Calculated properties

monoclinic Cs3Fr3H2Br4 (C2/m) was studied in r²SCAN, where its electron band mass equals 0.47 m_e.

Within PET-MAD-S 1.6 (machine-learned potential), rhombohedral Zr4N3 (R-3m) is found to have a mean atomic volume of 14.2 Å³ per atom.

Within HSE, Li4CuNBrCl (Imm2) is found to have a calculated minimum direct band gap of 2.513 eV.

Within SOGGA, cubic LiKO (F-43m) (remark: without LO-TO splitting) is found to have an ω_max(Γ) of 310 cm⁻¹.

Within rVV10, monoclinic ordered W0.5Mo0.5Te1.25Se0.75 (Pm) is found to have a mean atomic volume of 24.9 Å³ per atom.

monoclinic SnAg2STeSe (Cc) was studied in PET-OMat-S (machine-learned potential), where its transverse wave speed c_T in a polycrystalline solid equals 1.478 km/s and its Debye temperature (elastic) equals 161.1 K.

cubic AlPdIrZr (F-43m) was studied in r²SCAN, where its formation energy from the elements equals -0.91 eV atom⁻¹.

Within DFT-LDA, bcc molybdenum (-0.8% biaxial strain in the (110) plane) is found to have a mean atomic volume of 15.0 Å³ per atom. Experimentally, unstrained Mo (Im-3m) has a volume of 15.57 Å³/atom (diffraction).

tetragonal Al4CuIr (P4/mcc) was studied in GGA-PBEsol, where its unit-cell parameter a equals 5.864 Å, its cell parameter along the c axis equals 5.360 Å, its crystal density equals 6.554 g/cm3 and its mean nearest-neighbour distance equals 2.549 Å.

Within GGA-PBEsol, Ba5In (P4/mmm) (-1.2% biaxial strain in the (100) plane) is found to have a mean atomic volume of 50.1 Å³ per atom.

Within r²SCAN, orthorhombic AlCuNi (Imma) (on the lattice of TiCuAl) is found to have a min. optical phonon freq. at Γ (imag. as negative) of -91.24 cm⁻¹.

trigonal GaRbSbH (P3m1) was studied in HSE, where its calculated minimum direct band gap equals 1.366 eV.

Within r2SCAN+D4, monoclinic bismuth dioxide (BiO2) (C2/c) (+3% uniaxial strain along [001]) is found to have a mean atomic volume of 14.4 Å³ per atom. Measurements on unstrained BiO2 (C2/c) find a volume of 13.98 Å³/atom (diffraction).

tetragonal Al2GeTe (I-42d) (+0.75% shear strain between [100] and [001]) was studied in GGA-PBEsol, where its elastic strain energy equals 0.170 meV/atom and its shear stress σ_s equals 0.273 GPa.

Within GGA-PBEsol, two-layer pseudowollastonite (CaSiO3) (C2/c) (+1.2% uniaxial strain along [001]) is found to have a min. optical phonon freq. at Γ (imag. as negative) of 67.45 cm⁻¹, a direction-averaged optical dielectric constant of 2.911 and a direction-averaged n(0) of 1.706. Experiment gives unstrained CaSiO3 (α, pseudowollastonite, C2/c) a refractive index of 1.615.

Within optB88-vdW, orthorhombic Ra4TeSeF4 (Cmmm) is found to have an electron band mass of 0.24 m_e.

Within HSE, stannite HgCu2GeS4 is found to have a calculated minimum direct band gap of 1.088 eV. Measurements on HgCu2GeS4 (high-temperature orthorhombic, Pmn21) find a band gap of 1.6 eV.

Within r²SCAN, tetragonal ordered Ta2.5Nb0.5Si (P-4m2) (remark: doubtful: the cell and its end members may not have kept one structure) is found to have an energy of mixing ΔE_mix (reference states: Nb3Si and Ta3Si, both in space group Pm-3n) of 0.005 meV/atom.

trigonal Ga3AsSb2 (P3m1) was studied in HSE, where its calculated band gap equals 0.00 eV.

monoclinic ZnSrP (C2/m) was studied in GGA-PBEsol, where its mean atomic volume equals 22.9 Å³ per atom.

Within HSE, trigonal barium disilicide (-0.75% biaxial strain in the (11-20) plane) is found to have a mean density of states in a window of roughly ±0.2 eV centred on E_F of 0.231 states/eV per atom and a Fermi velocity averaged over the Fermi surface of 6.238 10⁵ m/s.

Within evGW0@r2SCAN, tetragonal SrLiNaSiO4 (I-4) (-3% biaxial strain in the (001) plane, other dimensions held) is found to have a calculated minimum direct band gap of 8.365 eV.

Within HISS, tetragonal Au4Mn (I4/m) (on the lattice of TiAu4) is found to have a mean density of states in a window of roughly ±0.2 eV centred on E_F of 0.226 states/eV per atom, a spin polarization near the Fermi level of -3.29 % and a highest spin magnetic moment among all atomic sites of 4.582 Bohr magnetons. Measurements on unstrained Au4Mn (I4/m) find an ordered moment of 4.15 μB (for Mn, ordered alloy).

Within GGA-PBEsol, rhombohedral AlGa3B3N7 (R3m) is found to have a min. optical phonon freq. at Γ (imag. as negative) of 81.83 cm⁻¹.